DFT-r2SCAN predicts that SnC2N4 (Pn-3m) has an effective mass of electrons of 1.15 m0.

PET-OMat-S (machine-learned potential) predicts that a neutral As vacancy (site 5 of 5) in In7GaAs5Sb3 (Pm) (32-atom cell, from the pure elements) (remark: doubtful) has an E_f of 2.00 eV.

DFT-PBEsol predicts that ordered LiBa₀.₅Sr₀.₅Sb(11-20) (P-3m1, #164) (film 4.8 angstroms in thickness) has an electron affinity (EA) of 2.37 eV.

r²SCAN+rVV10 gives Co₂CuSn₄ (R-3m, #166) a mean atomic volume of 18.1 Å³/atom.

optB86b-vdW predicts that the (11-20) surface of LaPdAuIn (R3m) (9.4 Å film) has a density of states within about 0.2 eV of the Fermi energy of 0.642 states/eV per atom.

Stillinger-Weber (force field) predicts that ordered CdS₀.₅Te₀.₅(010) (Pmc2₁, #26) (film 15.0 angstroms in thickness) has a surface formation energy of 0.56 J/m2.

optPBE-vdW gives Ag4Cl2IBr (I-4) a mean atomic volume of 30.8 Å³/atom.

evGW0@r²SCAN gives orthorhombic V₂O₅ (Pmmn, #59) a calculated largest gap near E_F of 3.999 eV and a calculated ε(lowest unoccupied) − ε(highest occupied) of 3.999 eV. Experimentally, V2O5 (Pmmn) has an optical gap of 2.31 eV (powder, diffuse reflectance).